MgCu3S2Se2 (space group P3m1, trigonal) was studied in PET-OMAD-S (machine-learned potential), where its lowest ω_opt(Γ) (< 0 if imaginary) equals -35.67 1/cm.
A sheet of SnReS4 was studied in PBEsol, where its N(E) within ~0.2 eV of E_F equals 0.175 states/eV per atom.
Within r²SCAN, nickel thiophosphate (space group C2/m, monoclinic) (+0.5% biaxial strain in the (001) plane) is found to have a hole conductivity effective mass (directional harmonic mean) of 1.028 m0 and a largest atomic spin magnetic moment of 1.363 μ_B. As measured, unstrained NiPS3 (monoclinic layered honeycomb, C2/m) has an ordered moment of 1.05 μB (for Ni, quoted from earlier experiment).
Within WC, InGa2BN4 (space group Cm, monoclinic) is found to have a theoretical band-gap energy of 1.11 eV.
Hf2Si2Ge3C (space group Fmm2, orthorhombic) was studied in PET-OMat-S (machine-learned potential), where its lowest ω_opt(Γ) (< 0 if imaginary) equals 54.68 1/cm.
SnGeSi4 (space group Imm2, orthorhombic) was studied in PBEsol, where its volume equals 22.6 Å3/atom.
Mn3Co2Si3 (space group Cmcm, orthorhombic) was studied in PBE, where its largest atomic spin magnetic moment equals 1.980 μ_B.
quicklime was studied in PBEsol, where its arithmetic mean of the Voigt and Reuss shear moduli equals 80.29 GPa, its isotropic Young's modulus in the Voigt–Reuss–Hill (VRH) scheme equals 195.7 GPa, its C11 equals 229.3 GPa, its C12 equals 59.28 GPa and its C44 equals 77.28 GPa. As measured, it has a shear modulus of 80.59 GPa (B1), a Young's modulus of 181 GPa (polycrystal, 273 K), a C11 of 222 GPa (298 K), a C12 of 60 GPa (lime, single crystal, 298 K) and a C44 of 80.6 GPa (lime, single crystal, 298 K).
CrMoN2 (space group Pmm2, orthorhombic) was studied in MACE-MPA-0 (machine-learned potential), where its ΔH_f equals -0.39 eV atom⁻¹.
Fe6CoPt5 (space group P4/mmm, tetragonal) was studied in PBE (remark: doubtful: it includes the strain energy of another functional's geometry), where its ΔH_f equals -0.19 eV atom⁻¹.
Within PBE, Ba2YZn4O8 (space group Cmmm, orthorhombic) is found to have a mass density of 5.799 g cm⁻³, an average nearest-neighbour interatomic distance of 2.112 Å, a lattice parameter along the a axis of 4.075 Å, a b lattice parameter of 27.36 Å, a c of 3.868 Å and an average Zn-site bond length (4 nearest neighbors) of 2.006 Å.
A 2D sheet of ordered PtSe0.5Te0.5 (on the lattice of Pt2STe) was studied in PBE+SOC (remark: doubtful), where its electron work function equals 4.41 eV.
TiWN2 (space group P4/mmm, tetragonal) was studied in PBE, where its N(E) within ~0.2 eV of E_F equals 0.558 states/eV per atom and its average v_F equals 6.310 10⁵ m/s.
YGaSc2In2N6 (space group C2, monoclinic) (at 2 GPa) was studied in SevenNet-0 (machine-learned potential), where its volume equals 12.3 Å3/atom.
Within PBE, GaAl2BSb4 (space group Pm, monoclinic) is found to have a volume of 26.9 Å3/atom.
Within HSE06@PBE, ZnAlPS (space group R3m, rhombohedral) (on the lattice of ZnGaPS) is found to have a theoretical direct band gap of 3.012 eV.
Within LDA, molybdenum monocarbide (space group P3m1, trigonal) (-1.5% biaxial strain in the (0001) plane) (remark: doubtful: the average over energy may be far from the value at the Fermi level itself, and can even change the other way) is found to have a N(E) within ~0.4 eV of E_F of 0.426 states/eV per atom.
HgV2P4O14 (space group P-1, triclinic) (-2% biaxial strain in the (010) plane) was studied in r²SCAN, where its lattice parameter along the a axis equals 4.735 Å, its b lattice parameter equals 7.040 Å, its c equals 7.886 Å, its mass density equals 4.310 g cm⁻³, its average nearest-neighbour interatomic distance equals 1.590 Å and its minimum distance from V to its nearest neighbors equals 1.924 Å. Experimentally, HgV2P4O14 (P-1) has a = 4.848, b = 6.892, c = 8.077 Å (single crystal, single-crystal X-ray diffraction, on the paper's own axes).
Ba4Hf3ZrS12 (space group P-1, triclinic) (-3% uniaxial strain along [001]) was studied in HSE06@PBE, where its theoretical band-gap energy equals 2.15 eV.
Within r²SCAN, WMoCo6 (space group P4/mmm) (remark: doubtful: it includes the strain energy of another functional's geometry) is found to have a ΔH_f of 0.14 eV atom⁻¹.
Within r2SCANh, Hf2ZrTiO8 (space group P-4m2) (at 1.5 GPa) is found to have a theoretical direct band gap of 3.545 eV.
Within PBE, Ba3C (space group P63/mcm, hexagonal) (+1% biaxial strain in the (0001) plane) is found to have a volume of 49.2 Å3/atom.
Within GFN1-xTB (tight binding), GaB4N5 (space group R3m, rhombohedral) (+1% biaxial strain in the (10-10) plane) (remark: doubtful) is found to have an electron band mass of 2.46 m0.
Within r²SCAN, Al2AsBi (space group P3m1, trigonal) is found to have a lowest ω_opt(Γ) (< 0 if imaginary) of 45.98 1/cm.
AlBNP (space group P-6m2, hexagonal) (-1% biaxial strain in the (0001) plane) was studied in HSE06@PBE, where its theoretical band-gap energy equals 0.43 eV.
Within PBEsol, Ge5HfN8 (space group I-4) (remark: doubtful) is found to have a hole conductivity effective mass (directional harmonic mean) of 0.939 m0.
Within r²SCAN, PdCoNi2 (space group F-43m) is found to have a magnetic moment per atom of 0.91 Bohr magnetons per atom.
Within rev-vdW-DF2, Ge2Sc2Te5 (space group R3m, rhombohedral) (at 1 GPa) is found to have a N(E) within ~0.2 eV of E_F of 0.210 states/eV per atom.
Within r²SCAN, a sheet of Bi2Te2Se (+0.75% biaxial strain in its plane) is found to have an electron band mass of 0.11 m0.
ordered Hf0.5Zr0.5O2 (space group P21/m, monoclinic) (-0.5% biaxial strain in the (010) plane) was studied in HSE06@PBE, where its theoretical band-gap energy equals 6.23 eV.
Within PET-OMat-S (machine-learned potential), rock-salt scandium arsenide (space group Fm-3m, cubic) (+2% biaxial strain in the (001) plane) is found to have a volume of 21.4 Å3/atom. As measured, unstrained ScAs (Fm-3m) has a volume of 20.39 Å³/atom (diffraction).
Within r²SCAN, KLaHfZrO6 (space group F-43m, cubic) is found to have a theoretical band-gap energy of 3.21 eV.